Calculated properties

## PmTl3S3 (P21/m)
r2SCAN+rVV10 results
ΔEf: -1.15 eV/atom

## wurtzite MnO (P63mc)
r2SCAN+U results
ΔEf: -1.97 eV/atom
expt.: MnO (cubic, Fm-3m): formation enthalpy -385 kJ/mol (298 K)

## SnGa2MgN4 (I-4), (110) slab
r²SCAN results
remark: may be polar
surface energy σ: 2.02 J/m²

## TbRbO2 (R-3m), (0001) slab
r2SCAN+rVV10 results
surface energy σ: 0.77 J/m²

## ZnCu2SiS4 (Pmn21)
HSE06 results
V/N: 18.3 Å^3/atom
expt.: volume 18.26 Å³/atom (296 K, diffraction)

## MnBaF6 (R-3m), (10-10) slab
r2SCAN+U results
surface energy σ: 0.36 J/m²

## GaNi2 (P63/mmc), (10-10) slab, ISPIN = 1
r²SCAN results
surface energy σ: 1.98 J/m²

## Ba3Al2O5F2 (I4/mmm)
HSE06 results
computed E_gap: 4.79 eV

## MnFe (Pmma), (001) surface
r²SCAN results
workfunction: 4.06 eV

## L10 NiCo
r2SCAN with spin-orbit coupling in second variation results
orbital moment mL of the most magnetic atom calculated with r²SCAN: 0.073 μB

## rock-salt BaO
AFQMC on cohesion (against r2SCAN) results
auxiliary-field quantum Monte Carlo correction to the cohesive energy: -0.08 eV/atom

## MgNa2GeTe4 (I-42m)
r²SCAN results
elastic shear modulus: 6 GPa
modulus of elasticity: 17 GPa

## α-FeSO4 (Cmcm)
r2SCAN+U results
elastic shear modulus: 41 GPa
modulus of elasticity: 104 GPa

## In3PdSr (I4mm)
r²SCAN results
V/N: 25.7 Å^3/atom

## TaTi2O6 (C2/m)
r2SCAN+U results
ΔEf: -3.21 eV/atom

## MgNi2O3 (P-3m1)
r²SCAN results
ΔEf: -1.77 eV/atom

## LiHf2H6 (Immm)
derived from the RPA on formation and cohesion (on r2SCAN's orbitals) results
E_form(RPA) normalised by the number of H atoms: -0.623 eV

## YP5 (P21/m)
r2SCAN+rVV10 results
volumetric mass density: 3.34 g/cm^3
energy above the convex hull of competing phases: -34 meV/atom
cohesion energy: 4.34 eV/atom

## InAu3Ba6 (Amm2)
r²SCAN results
computed E_gap: 0.00 eV

## MnBaSe3 (C2/c)
r2SCAN+rVV10 results
maximum local moment m_max: 3.17 μB
magnetization: 0.00 T
min(E_non-FM) − EFM: -27 meV per magnetic atom

## cubic Laves phase Ni2Y
r²SCAN results
elastic shear modulus: 51 GPa
modulus of elasticity: 135 GPa

## CaSbS2Br (C2/m)
HSE06 results
computed smallest direct gap: 2.39 eV

## zinc-blende CdO
HSE06 results
computed E_gap: 0.99 eV
expt.: CdO (Fm-3m): optical gap 2.2 eV

## PdMg8 (I4/mmm)
r²SCAN results
volumetric mass density: 2.70 g/cm^3
energy above the convex hull of competing phases: 47 meV/atom
cohesion energy: 2.12 eV/atom
DOS(EF): 0.30 per eV per atom

## Bi3LaS6 (P21/m)
HSE06 results
computed E_gap: 1.88 eV

## UPaC2 (R-3m)
r²SCAN results
maximum local moment m_max: 0.82 μB
magnetization: 0.00 T
abs(P(EF)): 0.00 %
min(E_non-FM) − EFM: -18 meV per magnetic atom

## Ca2Ni3P4 (P-4m2)
r²SCAN results
computed E_gap: 0.00 eV

## CuC2H3PO3·H2O (P21/c)
r2SCAN+U+rVV10 results
elastic shear modulus: 11 GPa
modulus of elasticity: 29 GPa

## Mn7F16 (R-3)
r2SCAN+U results
V/N: 13.6 Å^3/atom

## KSbTeO6 (P-31c)
the RPA on formation and cohesion (on r2SCAN's orbitals) results
RPA formation energy: -1.52 eV/atom

## V4Mn3CaO12 (Im-3), (321) slab
r²SCAN results
remark: perhaps lowered by a distortion
surface energy σ: 1.36 J/m²

## Mg2SnSe4 (Pnma)
r2SCAN+rVV10 results
total magnetic moment per atom: 0.00 μB/atom